Simulation summary

[optB86b-vdW] trigonal PtTeSe (P3m1, #156): enthalpy of formation = -0.37 eV/atom
[HSE] tetragonal KCdInSb2 (I-4m2, #119): calculated Eg = 0.00 eV
[GGA-PBE] C1b MnPtSb: cell volume per atom = 20.2 Å³ per atom; vs expt.: volume = 19.96 Å³/atom (diffraction)
[HSEsol] tetragonal Cu2HgHfTe4 (P-42m, #111): net magnetic moment μ = 0.00 Bohr magnetons per atom
[GGA-PBE] orthorhombic LaTe2 (Pnma, #62): net magnetic moment μ = 0.00 Bohr magnetons per atom
[r²SCAN] Gd3TlC (Pm-3m): shear modulus = 59.9 GPa, Young modulus = 142 GPa
[r²SCAN] hexagonal YCo3B2 (P6/mmm, #191), non-spin-polarized: cell volume per atom = 10.7 Å³ per atom; vs expt.: YCo3B2 (P6/mmm): volume = 11.18 Å³/atom (diffraction)
[r²SCAN] Li6Ni2N3 (Amm2) (remark: the magnetic order is undecided): maximum local magnetic moment = 0.32 μ_B, volume magnetization μ0M = 0.00 T, abs(P(EF)) = 0.0 %, min(E_non-FM) − EFM = -2 meV per magnetic atom
[HSE] wurtzite-derived ZnTiN2: cell volume per atom = 12.0 Å³ per atom
[r²SCAN+rVV10] KCo2Te2 (Cmmm): enthalpy of formation = -0.36 eV/atom
[PBE0] elpasolite Cs2NaYF6: cell volume per atom = 18.9 Å³ per atom
[r²SCAN] tetragonal MnFeIr2 (I4/mmm, #139): ρ_calc = 15.15 g/cc, atomization energy per atom = 5.81 eV/atom, electronic DOS g(EF) = 0.689 per eV per atom
[r²SCAN+rVV10] orthorhombic TlYbCl3 (Pnma, #62): ρ_calc = 5.68 g/cc, atomization energy per atom = 3.82 eV/atom
[r²SCAN+rVV10] Na2In2SiS6 (I-42d): ρ_calc = 2.91 g/cc, ΔE vs. competing phases = 45 meV atom⁻¹, atomization energy per atom = 3.78 eV/atom; vs expt.: Na2In2SiS6 (monoclinic, Cc): density = 3.065 g/cm³ (single crystal, X-ray density)
[r²SCAN+rVV10] ScCr2O3Cl3 (P21/m): enthalpy of formation = -2.48 eV/atom
[r²SCAN] hexagonal Mn3Fe3BP2 (P-62m, #189): net magnetic moment μ = 1.61 Bohr magnetons per atom
[r²SCAN+U] V4Si2O11 (P-1) (remark: the magnetic order is undecided): net magnetic moment μ = 0.00 Bohr magnetons per atom
[r²SCAN] tetragonal MgAu3 (I4/mmm, #139): ρ_calc = 14.79 g/cc, ΔE vs. competing phases = -3 meV atom⁻¹, atomization energy per atom = 3.40 eV/atom, electronic DOS g(EF) = 0.24 per eV per atom
[GGA-PBE] CaNb2B6 (P6/mmm): bulk modulus B = 228 GPa
[r²SCAN linear response] LiNi2FeO4 (I4/mmm), transition: Néel: Curie-Weiss temperature from linear response = -469 K, width of the magnon spectrum calculated by linear response = 206 meV, magnon velocity from linear response = 41.2 km/s
[r²SCAN+U] orthorhombic CsZrVF7 (Cmcm, #63): enthalpy of formation = -3.58 eV/atom
[HSE] tetragonal Pb5O4S (P4/nmm, #129): calculated direct band gap = 1.83 eV
[r²SCAN] Tc3P (Pnma): cell volume per atom = 13.7 Å³ per atom
[LAK] orthorhombic Rb2P3 (Fmmm, #69): enthalpy of formation = -0.59 eV/atom